When Ni12CdAl3 [P4/mmm] is calculated with PET-OMat-S (machine-learned potential), the volume is 11.7 Å³/atom.
When rock-salt HfC [Fm-3m] is calculated with AM05, the volume is 12.2 Å³/atom.
When GeSc2SeTe3 [Imm2] (-3% uniaxial strain along [010]) is calculated with PET-OMAD-S+D3(BJ) (machine-learned potential), the volume is 24.8 Å³/atom.
When zinc-blende InAs [F-43m] (+1% biaxial strain in the (110) plane) is calculated with GGA-PBE, the volume is 29.8 Å³/atom. Measurements on unstrained InAs (F-43m) find a volume of 27.79 Å³/atom (diffraction).
When cubic SrRuO3 [Pm-3m] is calculated with GGA-PBE, the volume is 12.5 Å³/atom. As measured, SrRuO3 (Pnma) has a volume of 12.08 Å³/atom (diffraction).
When Sc4AlBN6 [P3m1] is calculated with GGA-PBEsol, the volume is 12.3 Å³/atom.
We ran MACE-MPA-0 (machine-learned potential) on TiWNa2S4 [P3m1] (at 1 GPa) and found that its volume is 18.9 Å³/atom.
We ran r²SCAN on Sr4Nb2O9 [P-3m1] and found that its volume is 15.4 Å³/atom.
When Rb12IClBr10 [C2/m] (at 3 GPa) is calculated with GGA-PBEsol, the volume is 30.0 Å³/atom.
We ran PET-OMat-S (machine-learned potential) on W2MoCrN4 [P3m1] and found that its volume is 9.8 Å³/atom.
When CoRuSi2 [P4mm] is calculated with GGA-PBEsol, the volume is 12.0 Å³/atom.
When SiC [P3m1] is calculated with PET-OMAD-S (machine-learned potential), the volume is 10.7 Å³/atom. In the lab, SiC (24-layer polytype, R3m) shows a volume of 10.37 Å³/atom (diffraction).